1. Bi2SiO5 (space group Cmc21), +1.2% shear strain between [001] and [100]: PBE+D3 theoretical band gap 2.66 eV
2. GaAl₂PAs₂ (space group P3m1), +0.75% biaxial strain in the (0001) plane: GW (G0W0@PBE) theoretical band gap 1.68 eV
3. LiOsSi₂O₆ (space group Fm3̄m): DFT-PBEsol density of states N(E) averaged over approximately E_F ± 0.2 eV 0.278 states/eV per atom
4. MgPb₃ (space group P6̄m2): PET-OMat-S (machine-learned potential) elastic tensor component C44 2.76 GPa, Poisson's ratio (Voigt–Reuss–Hill average) 0.443, longitudinal wave velocity of the polycrystalline aggregate 2.277 km/s, transverse wave speed c_T in a polycrystalline solid 0.728 km/s, θ_D^el 79.54 K
5. Nd₂AlGaO₆ (space group R3̄), +3% biaxial strain in the (0001) plane: hybrid DFT (HSE06) net magnetic moment μ 0.60 μB/atom
6. Sn2SSe, sheet, -1.2% uniaxial strain along a shortest lattice vector: DFT-PBE E(ε) − E(0) 0.716 meV/atom, uniaxial stress (tension positive) -0.418 N/m
7. TlBiS₂ (space group R3̄m), +1.5% biaxial strain in the (0001) plane, other dimensions held: PET-OMat-S (machine-learned potential) (remark: without LO-TO splitting) highest-frequency Γ mode without LO–TO splitting 228 cm-1
8. MoN (space group F4̄3m): DFT-PBE volume 12.6 A^3/atom; vs experiment: MoN (P63mc): volume = 10.01 Å³/atom (diffraction)
9. NaLaZr2O6 (space group Amm2): DFT (r2SCAN) (remark: doubtful) electron band mass 0.83 m_0
10. NaAgGeO₃ (space group Pmm2): vdW-DF (remark: doubtful) directionally averaged hole effective mass (harmonic mean) 1.221 m_0
11. Al₂InGaO₆ (space group R3), +2% biaxial strain in the (0001) plane, other dimensions held: SevenNet-0 (machine-learned potential) E(ε) − E(0) 11.96 meV/atom, average of the two in-plane principal stresses (tension taken as positive) 9.198 GPa
12. InAlP₂ (space group P3m1), +1% biaxial strain in the (0001) plane: DFT-PBE lattice parameter a 4.082 Å, unit cell dimension c 13.25 Å, theoretical density 3.540 g cm⁻³, average nearest-neighbour interatomic distance 2.454 Å, minimum first-shell distance around P 2.384 Å, longest P–neighbour distance in the first coordination sphere 2.588 Å